tetragonal AgYBa₂O₄ in P4/mmm, tetragonal, P = 10 GPa; PBEsol; volume 17.9 Å³/atom
tetragonal ZnMg₂Se₂Te in I-4m2, tetragonal; SevenNet-0 (machine-learned potential); volume 28.0 Å³/atom
WPt7 in Fm-3m; PBEsol; heat of formation -0.08 eV/atom
Sr2ZrO2S2 in I4/mmm; LDA; lowest q = 0 optical phonon frequency ν_opt (minus sign if imaginary) 84.02 cm⁻¹; relative permittivity εr (electronic contribution, averaged over directions) 5.736; long-wavelength index of refraction (isotropic average) 2.395; signed birefringence (nε − nω) 0.132; energy at which optical absorption first reaches 10 per micrometre 2.977 eV; reflectivity at 589 nm 21.61 %
In3Ga4P3Sb4 in R3m; BEEF-vdW; heat of formation -0.12 eV/atom
TaW7 in P4/mmm, +2% biaxial strain in the (100) plane, other dimensions held; PBEsol; density of electronic states g(E) within roughly 0.2 eV on either side of the Fermi level 0.374 states/eV per atom; E_strain 26.60 meV/atom; average in-plane stress (tensile positive) 12.96 GPa
B2 MnPd in Pm-3m, +1.2% biaxial strain in the (001) plane; PBEsol (remark: not the ground state; doubtful); E_strain -3.351 meV/atom
B2 RuV; SCAN; volume 13.2 Å³/atom; vs experiment: volume 13.50 Å³/atom (diffraction)
Y2Mo2O7 in Fd-3m, +1.6% uniaxial strain along [001]; optPBE-vdW; net magnetization 0.36 Bohr magnetons per atom
hexagonal Co₇Mo in P-6m2, hexagonal; HSE06 (remark: doubtful: the run may have ended in a false, metastable or unconverged electronic or spin state); heat of formation 0.09 eV/atom
rhombohedral Ag₃Na₃As₂ in R-3m, rhombohedral, keeping the Na₃Ag₃Sb₂ lattice; GW (G0W0 from r2SCAN); theoretical E_gap 0.88 eV
monoclinic SnCd₅S₅Se in Pm, monoclinic; PBEsol; density of electronic states g(E) within roughly 0.4 eV on either side of the Fermi level 0.110 states/eV per atom
rhombohedral In₂ZnAg in R-3m, rhombohedral; HSE06; volume 20.9 Å³/atom
cubic URb₂Br₆ in Fm-3m, cubic; HLE17 (remark: doubtful); density of electronic states g(E) within roughly 0.2 eV on either side of the Fermi level 0.906 states/eV per atom; spin polarization near the Fermi level 100 %
trigonal Bi₂S₂ICl in P3m1, trigonal, keeping the Bi₂Se₂ICl lattice; HSE06+D3; theoretical direct gap Eg,dir 1.926 eV
hexagonal lutetium(III) iodide in P6₃/m, hexagonal, shear strain of +1.8% between the [0001] and [11-20] directions; rev-vdW-DF2 (remark: doubtful: the differences between the cells may be largely numerical noise or rounding); effective mass of electrons 0.75 m₀